{"compound": "Ni23B6", "space_group": "Fm-3m", "method": "r²SCAN", "maximum local spin moment [μB]": 0.816}
{"compound": "Al11Mn4", "space_group": "P-1, #2", "method": "GGA-PBE", "maximum local spin moment [μB]": 0.777}
{"compound": "MnBi2P2I2", "space_group": "R-3m", "method": "rev-vdW-DF2", "maximum local spin moment [μB]": 4.064}
{"compound": "ScVTe10", "space_group": "Amm2", "system": "sheet, 2 layers", "method": "PBE+D3(BJ)", "maximum local spin moment [μB]": 1.121}
{"compound": "ZrSnS4", "space_group": "P3m1", "system": "P substituting for S (site 4 of 4), 1 in 16", "method": "PBE+D3(BJ)", "maximum local spin moment [μB]": 0.204}
{"compound": "MgCr2O4", "space_group": "I41/amd", "method": "r²SCAN", "maximum local spin moment [μB]": 2.414, "measured": "ordered moment 1.63 μB (for Cr, neutron powder diffraction)"}
{"compound": "spinel Cr2MgS4", "method": "LAK", "maximum local spin moment [μB]": 3.056}
{"compound": "4H-CdI2", "space_group": "P63mc, #186", "system": "Te substituting for I (Te_I) (site 1 of 2), 1 in 16", "method": "r2SCAN+D4", "maximum local spin moment [μB]": 0.343}
{"compound": "CoLi2O4Ti", "space_group": "C2/m, #12", "method": "HSE", "maximum local spin moment [μB]": 2.606}
{"compound": "Bi2MnS4", "space_group": "R-3m, #166", "system": "nanosheet, 2 layers", "method": "WC", "maximum local spin moment [μB]": 4.352}
{"compound": "SeTeV", "space_group": "P-3m1, #164", "system": "nanosheet, 3 layers", "method": "PBE+D3(BJ)", "maximum local spin moment [μB]": 0.897}
{"compound": "CrPSe4", "space_group": "C2/m, #12", "method": "DFT-LDA", "maximum local spin moment [μB]": 2.619}
{"compound": "ordered Sn0.5Ge1.5SiN4", "space_group": "Pm, #6", "system": "neutral Ge vacancy (V_Ge) (site 1 of 3), 28-atom cell", "method": "GGA-PBE", "remark": "doubtful", "maximum local spin moment [μB]": 0.364}
{"compound": "Cl6CsInLiRb", "space_group": "F-43m, #216", "system": "Ti substituting for In (Ti_In), 1 in 4", "method": "GGA-PBEsol", "maximum local spin moment [μB]": 0.847}
{"compound": "Co3RuSi4", "space_group": "R3, #146", "method": "GGA-PBEsol", "maximum local spin moment [μB]": 0.254}
{"compound": "pyrochlore Mn2O7Y2", "method": "r2SCAN+rVV10", "maximum local spin moment [μB]": 2.571}